DFT results

r²SCAN gives FeAl (space group Imma) (biaxially strained by +3% in the (001) plane) an average volume per atom of 13.3 Å3/atom. As measured, unstrained FeAl (Pm-3m) has a volume of 12.32 Å³/atom (diffraction).
WC predicts that La2S3 (space group R-3) has an average volume per atom of 30.9 Å3/atom. When La2S3 (Pnma) is measured, the volume is 25.78 Å³/atom (diffraction).
SevenNet-l3i5 (machine-learned potential) predicts that dolomite-type SrMgC2O6 (biaxially strained by +1% in the (0001) plane) has an average volume per atom of 12.0 Å3/atom.
GGA-PBEsol predicts that MoAlB4 (space group Immm) has an average volume per atom of 8.5 Å3/atom.